Simulation summary

SmLaRh₂Ni₂ (Imm2)
functional: DFT (PBEsol)
volume: 17 Å³/atom

PtAgNiAl (Pmmm)
functional: AM05
DOS within ~0.2 eV of EF: 0.274 states/eV per atom
average vF: 3.998 10⁵ m/s

Hf₃MoN₄ (Cmmm)
functional: DFT (LDA)
DOS within ~0.2 eV of EF: 0.269 states/eV per atom

VSnSe₄ (P-3m1), +3.6% shear deformation between [1-100] and [0001]
functional: PBE+D3(BJ)
DOS within ~0.2 eV of EF: 0.442 states/eV per atom
electron spin polarization in an energy window around EF: 69.76 %
largest atomic spin magnetic moment: 1.331 μ_B
strain energy: 1.007 meV per atom
shear component of the stress tensor: 0.382 GPa

Ge₂Ga₂Te₅ (P-3m1), +1.2% biaxial strain parallel to (0001)
functional: DFT (LDA)
calculated Eg: 0.0 eV

ZrGeO₄ (P-4m2)
functional: DFT (PBEsol)
remark: without LO-TO splitting
highest Γ-point phonon frequency: 704 1/cm
lab value: ZrGeO4 (I41/a): highest zone-centre phonon 802 cm⁻¹ (powder, Raman spectroscopy)

ordered CoGe₀.₂₅Si₀.₇₅ (R3), -2.4% biaxial strain parallel to (10-10)
functional: DFT (PBEsol)
lattice parameter c: 7.547 Å
calculated density: 7.639 g/cc
average nearest-neighbor distance ⟨dNN⟩: 2.289 Å
shortest Si–X distance (X in the first shell): 2.276 Å
distance from silicon to the furthest atom in its first coordination sphere: 2.787 Å
strain along the (10-10) plane normal: 2.066 %

ordered Ge₀.₉Si₀.₁ (R3m), biaxially strained by -3.6% in the (0001) plane, cell otherwise fixed
functional: GFN1-xTB (tight binding)
calculated Eg: 0.0 eV

Re2Si (P63/mmc)
functional: DFT (PBEsol)
wavenumber of the lowest-lying optical phonon at the Brillouin zone centre (negative if imaginary): -148.2 1/cm

TaP (I41md), -0.8% uniaxial strain along [100]
functional: DFT (PBEsol)
calculated Eg: 0.0 eV
lab value: unstrained TaP (I41md): band gap 0 eV (metallic, no gap)

InGa₂AlSb₄ (Cm)
functional: DFT (LDA)
remark: doubtful
shear modulus (VRH average): 26.22 GPa
E_Hill: 67.40 GPa
Poisson's ratio from the Hill-averaged bulk and shear moduli: 0.285
hardness (Vickers, empirical estimate): 3.959 GPa
longitudinal sound velocity vl (polycrystalline): 4.035 km/s
vt (polycrystal): 2.211 km/s

2H-WS₂ (P6₃/mmc)
functional: GW (G₀W₀@PBE)
calculated Eg: 1.5 eV
lab value: band gap 1.3 eV (2H, bulk)

ScCd₂InO₅ (P6₃/mmc)
functional: DFT (PBEsol)
remark: doubtful
orientationally averaged electronic relative permittivity εr,∞: 5.465
n∞ (orientational average): 2.338

CsCl-type FeCo
functional: DFT (PBE)
remark: doubtful
DOS within ~0.2 eV of EF: 0.719 states/eV per atom
average vF: 3.431 10⁵ m/s

SrVSb2 (I4/mmm), +1% biaxial strain in the (110) plane
functional: DFT (PBEsol)
calculated Eg: 0.0 eV

MnAs (Fm-3m)
functional: DFT (PBE)
remark: doubtful: it includes the strain energy of another functional's geometry
ΔE (vs. Pnma phase): 189.4 meV per atom

SnGe3SeTe3 (Cm)
functional: SevenNet-0 (machine-learned potential)
remark: without LO-TO splitting
highest Γ-point phonon frequency: 171 1/cm

Bi2Al4O9 (Pbam)
functional: DFT (r2SCAN)
calculated Eg: 3.3 eV

Ag₂TeO₃ (C2/m), -3% strain along the [100] axis, no transverse cell relaxation
functional: DFT (PBE)
remark: doubtful
hole effective mass (harmonic mean over directions): 1.333 m_e

Ta₃Ge₄Si₂ (C222)
functional: DFT (r2SCAN)
length of lattice vector a: 4.911 Å
b lattice parameter: 8.505 Å
lattice parameter c: 6.680 Å
calculated density: 10.59 g/cc
average nearest-neighbor distance ⟨dNN⟩: 2.602 Å
shortest Ta–X distance (X in the first shell): 2.619 Å

InGa3Te2Se2 (P3m1), +2% uniaxial strain along [0001]
functional: r²SCAN+D3(BJ)-ATM
calculated Eg: 0.6 eV

FeRu (P4/mmm), uniaxial [100] strain of -1%
functional: SevenNet-l3i5 (machine-learned potential)
volume: 12 Å³/atom

B2 TiFe, +1.2% biaxial strain parallel to (001)
functional: DFT (r2SCAN)
remark: without LO-TO splitting
highest Γ-point phonon frequency: 251 1/cm

MoWP2Br2 (P-6m2)
functional: DFT (LDA)
remark: doubtful: it includes the strain energy of another functional's geometry
ΔEf: -0.1 eV/atom